Calculated properties

We ran r²SCAN on Mn5Nb2Ti3 (space group P4/mmm) and found that its V/N is 13.9 Å³/atom. When V2OCl4 (space group C2/m) is calculated with r2SCAN+U+rVV10, the V/N is 20.1 Å³/atom. When Ga2ZnO2 (space group P21/m) is calculated with r2SCAN+rVV10, the V/N is 12.7 Å³/atom. When MnLi6O4 (space group P-42m) is calculated with r2SCAN+U, the V/N is 9.2 Å³/atom. When TaTiAlN4 (space group Imma) is calculated with r²SCAN, the V/N is 10.9 Å³/atom. When Mn7C (space group P2/m) is calculated with r²SCAN, the V/N is 13.5 Å³/atom. We ran r2SCAN+rVV10 on Bi2IrSe5 (space group P-1) and found that its V/N is 25.2 Å³/atom. When MnTe (space group P4/nmm) is calculated with r2SCAN+rVV10, the V/N is 28.8 Å³/atom. Experiment gives MnTe (P63/mmc) a volume of 25.20 Å³/atom (diffraction). When Pt3AgO (space group C2/m) is calculated with r²SCAN, the V/N is 14.8 Å³/atom. When IrBi2O5 (space group C2/c) is calculated with r²SCAN, the V/N is 13.5 Å³/atom. We ran r2SCAN+D4 on MoO2Br2 (space group Cc) (treated as non-magnetic) and found that its V/N is 22.7 Å³/atom. We ran r²SCAN on BaSiO3 (space group Pbcm) and found that its V/N is 14.5 Å³/atom. When BeRuFe3V2Si (space group Pmm2) is calculated with r²SCAN, the V/N is 11.0 Å³/atom. When SnCrSe2 (space group I4/mmm) is calculated with r²SCAN, the V/N is 26.2 Å³/atom. We ran r2SCAN+U on Ni2InGaO5 (space group P2) and found that its V/N is 10.8 Å³/atom. We ran r²SCAN on SrNbWO6 (space group P21/c) and found that its V/N is 13.0 Å³/atom.